DFT (r2SCAN) gives Pt₄NiAg (P4/mmm) (opposite spins on successive (001) layers) a volume of 14.9 Å³ per atom.

SevenNet-0 (machine-learned potential) gives ScZr₅ (Cm) (at 0.5 gigapascals) a volume of 23.4 Å³ per atom.

PBE+U gives Ag2Ni3TaO8 (R-3m) a volume of 12.2 Å³ per atom.

OFR2 gives Hf5Zn4Al (P4/mmm) a volume of 17.5 Å³ per atom.

DFT (r2SCAN) gives CdMnTe2 (Cm) a volume of 33.4 Å³ per atom.

DFT (r2SCAN) predicts that BeCdSnPbP₄ (I4̄) has a volume of 23.1 Å³ per atom.

CHGNet 0.3.0 (machine-learned potential) gives SiC₂N₄ (Pn3̄m) (+1% isotropic strain within the (001) plane) a volume of 21.5 Å³ per atom.

DFT (r2SCAN) gives Ni₄Ru₃Al (Pmmm) (-0.75% isotropic strain within the (001) plane) a volume of 11.9 Å³ per atom.

rVV10 gives C₄H₁₀N₂O₄ (Pccn) (-1% isotropic strain within the (010) plane) a volume of 8.4 Å³ per atom. Measurements on unstrained C4H10N2O4 (Pccn) find a volume of 8.60 Å³/atom (293 K, diffraction).

hybrid DFT (HSE06) predicts that BaMnBi₂O₈ (C2/m) has a volume of 15.8 Å³ per atom.

DFT-PBEsol gives LaYNi₄Si₄ (Cmmm) a volume of 15.2 Å³ per atom.

DFT (r2SCAN) predicts that YGaCO (P6₃mc) has a volume of 13.7 Å³ per atom.

hybrid DFT (HSE06) gives La₆GeTe₃S₂ (C2/m) (+2.4% strain applied along the [010] axis) a volume of 30.6 Å³ per atom.

DFT-PBEsol gives ZrNb₂Al₄ (I4/mmm) a volume of 17.3 Å³ per atom.

DFT-PBEsol gives HfZrMo₂N₄ (R3m) a volume of 10.7 Å³ per atom.

r²SCAN+D3(BJ) predicts that SnMo3S2Se6 (P-6m2) has a volume of 20.9 Å³ per atom.

OFR2 gives BaCaSnBiO6 (F-43m) (at 9 GPa) a volume of 14.0 Å³ per atom.

DFT-PBEsol gives Cd₃PtGa₃Ge₂ (P6̄2m) a volume of 18.7 Å³ per atom.

DFT-PBEsol gives SnGe₁₁Si₂ (R3m) a volume of 23.1 Å³ per atom.

SevenNet-0 (machine-learned potential) predicts that ErZrBi (P4/nmm) (at 4.5 GPa) has a volume of 25.1 Å³ per atom.

MEAM (force field) predicts that Fe₂CoMn₃ (P2/m) has a volume of 11.9 Å³ per atom.

r²SCAN+SOC predicts that LuIrAl (P-62m) has a volume of 18.2 Å³ per atom.

MACE-MPA-0 (machine-learned potential) predicts that Al₆Ge₅ (R3̄c) has a volume of 20.7 Å³ per atom.

DFT-PBEsol gives IrAlO₄ (Pmmm) (Pmmm ordered phase, 50% dissimilar pairs) a volume of 9.8 Å³ per atom.

PET-OMat-S (machine-learned potential) predicts that Co4Ta2Si3Ge (Amm2) has a volume of 13.1 Å³ per atom.

PET-OMat-S (machine-learned potential) predicts that CoAuAgIn (I4̄m2) (at 1.5 gigapascals) has a volume of 16.7 Å³ per atom.

rev-vdW-DF2 gives SnGeSeTe (Pm) (+1.5% isotropic strain within the (001) plane) a volume of 28.5 Å³ per atom.

PET-OMat-S (machine-learned potential) gives FeVP₂O₈F₂ (P1̄) a volume of 12.4 Å³ per atom.

hybrid DFT (HSE06) predicts that SrCaTe₄ (P4/nbm) (+0.8% strain applied along the [110] axis) has a volume of 33.3 Å³ per atom.

rev-vdW-DF2 predicts that ZrMo₂Se₈ (P3̄m1) has a volume of 28.3 Å³ per atom.

DFT (r2SCAN) gives YCoGa₅ (P4/mmm) (+0.75% isotropic strain within the (001) plane) a volume of 17.1 Å³ per atom.

r²SCAN+D3(BJ) gives Zr₄In₂AlGa (Cmmm) (-1% isotropic strain within the (001) plane) a volume of 19.9 Å³ per atom.